At the HSEsol level, NbVN₂ [Pmm2, no. 25] ((1,1) superlattice) shows a bulk modulus of 372 GPa.

At the PBEsol level, NaPbTlBr₆ [P312, no. 149] shows a bulk modulus of 15 GPa.

At the revTPSS level, ordered Sr₀.₅Ca₀.₅O [R3̄m, no. 166] (remark: doubtful: it includes the strain energy of another functional's geometry) shows a formation energy of -2.87 eV/atom.

At the HSE06 level, Ag2HgGeSe3Te [Cm] (at 2 GPa) shows a volume of 26.9 Å³/atom.

According to PET-OMat-S (machine-learned potential), Ca₂CdSeO₆ [R3̄, no. 148] (remark: without LO-TO splitting) has a highest phonon wavenumber at q = 0 (without LO–TO splitting) of 651 1/cm.

At the GAM level, SiS2 [Fdd2] shows a volume of 25.9 Å³/atom. Experiment gives SiS2 (I-42d) a volume of 21.34 Å³/atom (diffraction).

According to PBEsol, LiScNiSi [F4̄3m, no. 216] (under biaxial strain of -1.2% in the (001) plane) (remark: without LO-TO splitting) has a highest phonon wavenumber at q = 0 (without LO–TO splitting) of 473 1/cm.

At the HSE06 level, W₃Cr [Fm3̄m, no. 225] (remark: doubtful) shows a mean magnitude of the group velocity on the Fermi surface of 4.227 10⁵ m/s.